Computed values

Within MACE-MPA-0 (machine-learned potential), NbO₈TaY₂ (space group C2) (remark: without LO-TO splitting) is found to have a highest zone-center phonon of 774 cm-1. Within mBJ, Mg₆O₁₂TeW (space group R3̄) is found to have a calculated smallest direct gap of 4.631 eV. Within r2SCAN, PtRu (space group P6̄m2) (biaxially strained by -3% in the (112̄0) plane) is found to have a strain normal to the (11-20) plane of 4.284 %. Measurements on Ta (Im-3m) find a shear modulus of 70 GPa, a Young's modulus of 185 GPa (annealed), a C11 of 267 GPa (single crystal, 300 K), a C12 of 157 GPa (bcc, single crystal, 300 K, adiabatic), a C44 of 82.5 GPa (single crystal, 293 K, adiabatic) and a Poisson's ratio of 0.342 (fiber). Ta (space group Im-3m) was studied in CHGNet 0.3.0 (machine-learned potential), where its shear modulus (Hill average) equals 26.91 GPa, its Young's modulus (Hill average) equals 77.18 GPa, its elastic constant C11 equals 225.4 GPa, its elastic constant C12 equals 179.6 GPa, its elastic constant C44 equals 29.95 GPa and its Poisson's ratio (Hill average) equals 0.434. 14H-CSi (ε_[11̄00] = +1.6%, uniaxial) was studied in r2SCAN, where its mean transverse strain equals -0.205 %. Within PET-OMAD-S (machine-learned potential), SrHfC3N6 (space group R3) is found to have a volume of 16 Å³/atom. AuNiSn₈ (space group C222) was studied in PBE, where its formation energy equals -0.1 eV/atom. T′-phase CuO₄Sm₂ was studied in PBEsol, where its formation energy equals -2.5 eV/atom. Within r2SCAN, FNTi (space group F4̄3m) is found to have a formation energy of -2.1 eV/atom. LiBeAs (space group P4/nmm) (+2% uniaxial strain along [100], other dimensions held) was studied in PBE0@PBE, where its calculated band gap equals 2.1 eV. Within PBE+D3(BJ), Al₆SSe₅ (space group Cm) is found to have a formation energy of -0.7 eV/atom. Within PBE+U, Ag₂NiO₆Se₂ (space group R3̄m) is found to have a lattice constant a of 5.533 Å and a lattice constant c of 17.02 Å. O₆Si₂Zr (space group C2) was studied in PBEsol, where its hole mass (harmonic mean over directions) equals 3.836 m_e. Within PBE+D3(BJ), BGaNP (space group P3m1) is found to have a formation energy of 0.3 eV/atom. In experiments on N4Si3 (Fd-3m), the formation enthalpy is -776 kJ/mol, or -1.149 eV/atom (powder, oxide melt drop solution calorimetry). γ-N₄Si₃ (space group Fd3̄m) was studied in r2SCAN (remark: doubtful: it includes the strain energy of another functional's geometry), where its formation energy equals -1.2 eV/atom. As measured, unstrained O3SrTi (cubic perovskite, Pm-3m) has a smallest direct gap of 3.75 eV (Γ-Γ). Within GW (G0W0 from PBE), cubic O₃SrTi (space group Pm3̄m) (+1.6% biaxial strain in (001), no Poisson relaxation) is found to have a calculated smallest direct gap of 3.631 eV.